Computed values

Formula	Symmetry	Case	Theory	Remark	Result	expt.
manganese germanide Mn5Ge	R32, rhombohedral	-	MACE-MPA-0 (machine-learned potential)	not the ground state	atomic volume 11 Å³/atom	-
intermetallic FePt3	R-3m, rhombohedral	on the lattice of MoPt3	GGA-PBEsol	-	net spin moment 0.9 Bohr magnetons per atom	unstrained FePt3 (disordered fcc, Fm-3m): saturation moment per atom 1 μB (disordered by cold working, low temperature)
ZrMnIrGe	F-43m	-	GGA-PBEsol	-	atomic volume 15 Å³/atom	-
Y3PdZn2	P4/mmm	-	GGA-PBEsol	-	atomic volume 21 Å³/atom	-
C8H6N2O2Te4	P-1	-	r2SCAN+D3(BJ)	-	cell length a 4.190 Å; b-axis lattice constant 6.836 Å; cell parameter along the c axis 11.69 Å; ρ 3.478 g/cc; mean distance to the closest neighbouring atom 1.364 Å; shortest H–neighbor distance in the first coordination shell 1.086 Å	-
In2GeS	Cm, monoclinic	-	GGA-PBEsol	-	DOS near E_F (about ±0.4 eV) 0.228 states/eV per atom; configurational energy (I-42d ordering taken as zero) 68.42 meV per atom	-
ZrW2NbC4	C2/m	-	r²SCAN	-	ρ 11.12 g/cc	-
cesium mercury aluminum fluoride CsHgAlF6	P312, trigonal	-	LDA	-	electron effective mass 0.79 m_0	-
intermetallic V5MnOs4	P4/mmm, tetragonal	-	GGA-PBEsol	-	atomic volume 13 Å³/atom	-
Nb	Im-3m	-	GFN1-xTB (tight binding)	-	bulk modulus 99 GPa	bulk modulus 170 GPa (polycrystal, 293 K)
strontium zirconium oxide Sr4Zr3O10	I4/mmm, tetragonal	+3% uniaxial strain along [100], other dimensions held	HSE06	-	mean distance to the closest neighbouring atom 2.216 Å; shortest Zr–neighbor distance in the first coordination shell 2.059 Å; d_max from Zr to its first coordination shell 2.130 Å	-
Ca2B2SiO7	P-421m, tetragonal	-	r²SCAN	-	electron effective mass 0.58 m_0	-
Al6N3As2Sb	Cm	-	optB88-vdW	doubtful	DOS near E_F (about ±0.4 eV) 0.117 states/eV per atom	-
spinel Si3N4	-	-	r²SCAN	-	calculated minimum direct energy gap 4.050 eV	band gap 4.8 eV (cubic spinel, powder, soft X-ray absorption and emission spectroscopy)
AsSeCl	P21/m, monoclinic	-	r2SCAN+D3(BJ)	-	bulk modulus 24 GPa	-
RaAg2SiS4	I222, orthorhombic	-	r²SCAN	-	electron effective mass 0.28 m_0	-